rhombohedral ordered In₀.₂Ga₀.₄Al₀.₄N (R3m) by GW (G0W0@HSE06) => calculated minimum direct energy gap 2.454 eV
tetragonal K₂CaCdSb₂ (P4̄m2), +2.4% uniaxial strain along [100] by HSE06 hybrid DFT => cell volume per atom 35.5 Å³ per atom
tetragonal TiPtCu₂ (I4/mmm) by DFT (PBEsol) => N(E) within ~0.2 eV of EF 0.670 states/eV per atom, Fermi velocity averaged over the Fermi surface 3.119 10⁵ m/s, isotropic shear modulus μ (Hill approximation) 72.21 GPa, isotropic Young's modulus in the Voigt–Reuss–Hill (VRH) scheme 192.9 GPa, second-order elastic constant C11 265.0 GPa, second-order elastic constant C12 176.4 GPa
orthorhombic RuAu₃ (Cmmm), on the lattice of RuRh3 by r2SCAN meta-GGA => lowest optical phonon frequency at Γ (imaginary shown as negative) 92.88 cm⁻¹, EPC constant λ 0.305, electronic mean free path ℓ at 300 K 10.12 nm
rhombohedral ordered HgS₀.₄Se₀.₆ (R3m) by PET-OMat-S+D3(BJ) (machine-learned potential) => isotropic shear modulus μ (Hill approximation) 14.85 GPa, isotropic Young's modulus in the Voigt–Reuss–Hill (VRH) scheme 40.58 GPa, second-order elastic constant C11 75.64 GPa, second-order elastic constant C12 38.74 GPa, second-order elastic constant C13 36.39 GPa, second-order elastic constant C33 80.54 GPa
MgCN2 (I-42d) by DFT (PBEsol) => E_f -0.57 eV per atom; vs experiment: MgCN2 (R-3m): formation enthalpy -60.3 kcal/mol (298 K)
In2Al2NAs3 (P3m1) by HSE06 hybrid DFT => E_f -0.24 eV per atom
trigonal CaInVF₆ (P312) by r²SCAN+rVV10 => net magnetization 0.22 μB per atom
Ca2ZnSn (P4/mmm) by rVV10 => N(E) within ~0.2 eV of EF 0.392 states/eV per atom, Fermi velocity averaged over the Fermi surface 6.849 10⁵ m/s
orthorhombic ordered Cd₀.₂₅Mg₀.₇₅Se (Pmm2) by HSE06 hybrid DFT => cell volume per atom 26.9 Å³ per atom
Nb2SnSe6 (P-3m1) by LDA (VWN) => N(E) within ~0.2 eV of EF 0.515 states/eV per atom
pyrophyllite dehydroxylate (Al₂Si₄O₁₁), +1.5% biaxial strain in the (001) plane by DD-PBE0 => calculated minimum direct energy gap 8.591 eV
tetragonal AuSbSn (P4/nmm) by PET-OMAD-S (machine-learned potential) (remark: doubtful: it relaxed to a cell whose proportions differ from the given one's by over 8%) => lowest optical phonon frequency at Γ (imaginary shown as negative) -41.97 cm⁻¹
rhombohedral LaYO₂ (R3̄m), at 1.5 GPa by r2SCAN meta-GGA => lattice parameter along the a axis 3.830 angstrom, lattice constant c 19.44 angstrom, ρ 5.241 g/cm^3, mean nearest-neighbour distance 2.239 angstrom, minimum distance from Y to its nearest neighbors 2.166 angstrom, longest Y bond length in the first coordination shell 2.166 angstrom
hexagonal Au₃Zn (P6₃/mmc) by MACE-MPA-0 (machine-learned potential) => lowest optical phonon frequency at Γ (imaginary shown as negative) 17.98 cm⁻¹
cubic ZrRu₂Ge (Fm3̄m) by PET-OMat-S (machine-learned potential) => cell volume per atom 15.5 Å³ per atom
ScTiAl6 (P-6m2) by HSE06 hybrid DFT => calculated band-gap energy 0.00 eV
monoclinic Ca₃Nb₂O₈ (C2/m) by PET-OMat-S (machine-learned potential) => highest Gamma-point phonon wavenumber of the calculated cell 861.4 cm⁻¹
FePt (Amm2) by MACE-MPA-0 (machine-learned potential) => E_f -0.16 eV per atom; vs experiment: FePt (P4/mmm): formation enthalpy -46 kJ/mol, or -0.2384 eV/atom (high-temperature direct synthesis calorimetry)
A15 Nb₃Te by vdW-DF3-opt1 => E_f -0.19 eV per atom
PdIrGe (P63mc) by r2SCAN meta-GGA => electron-phonon resistivity at 300 K 9.8 μΩ-cm
orthorhombic NbPt (Amm2), +1% uniaxial strain along [001] by HSE06 hybrid DFT => cell volume per atom 16.5 Å³ per atom
tetragonal KTaAs₂ (I4̄2d), +0.8% biaxial strain in the (001) plane by PET-OMat-S (machine-learned potential) => E_strain 0.360 meV per atom, ⟨σ∥⟩ (tension positive) 0.213 GPa
rhombohedral CaIrGe₂ (R3̄m), on the lattice of SrIrGe2 by HSE06 hybrid DFT => N(E) within ~0.2 eV of EF 0.511 states/eV per atom, Fermi velocity averaged over the Fermi surface 4.814 10⁵ m/s